{"compound": "NbWS2Se2", "space_group": "P3m1", "system": "Bi_W, 1 out of 4", "method": "rev-vdW-DF2", "lattice constant a [Å]": 3.419, "lattice constant c [Å]": 12.42, "mean distance from the doped site to its 6 nearest neighbours [Å]": 2.735, "change in volume per atom [%]": 5.408}
{"compound": "titanium dioxide (TiO2)", "space_group": "Pnma", "system": "(010) facet, 9.4 Å slab", "method": "r²SCAN", "remark": "doubtful: it includes the strain energy of another functional's geometry", "surface energy [J/m²]": 0.64, "experiment": "TiO2 (rutile, P42/mnm): mean surface energy 2.2 J/m² (anhydrous surface)"}
{"compound": "(11-20) ordered AlP0.5As0.5 surface", "space_group": "R3m", "system": "9.9 Å slab", "method": "LDA", "remark": "doubtful: it includes the strain energy of another functional's geometry", "surface energy [J/m²]": 1.04}
{"compound": "TiSiC2", "space_group": "P3m1", "system": "V_C× (next to 4 Ti), +2% biaxial strain in the (0001) plane of the ordered structure, 32-atom supercell", "method": "rSCAN", "calculated widest gap near the Fermi level [eV]": 0.880, "calculated gap between filled and empty levels [eV]": 0.000}
{"compound": "rocksalt tin monosulfide", "method": "GGA-PBEsol", "lattice constant a [Å]": 5.728, "density [g/cm³]": 5.328, "mean distance to the nearest neighbour [Å]": 2.864, "mean distance from Sn to its 6 nearest neighbours [Å]": 2.864, "experiment": "a = 5.8 Å (diffraction); SnS (Pnma): density 5.08 g/cm³ (288 to 298 K)"}
{"compound": "Ga2AlN3", "space_group": "P3m1", "system": "(11-20) surface, 9.5 Å film", "method": "GGA-PBEsol", "ionization potential [eV]": 5.77}
{"compound": "ScInAl2O6", "space_group": "R3", "system": "neutral In vacancy, 40-atom cell, from the pure elements", "method": "PET-OMat-S (machine-learned potential)", "formation energy [eV]": 7.51}
{"compound": "(11-20) ordered Sn0.5Si1.5GeC surface", "space_group": "P3m1", "system": "7.3 Å slab", "method": "GGA-PBE", "surface energy [J/m²]": 0.72}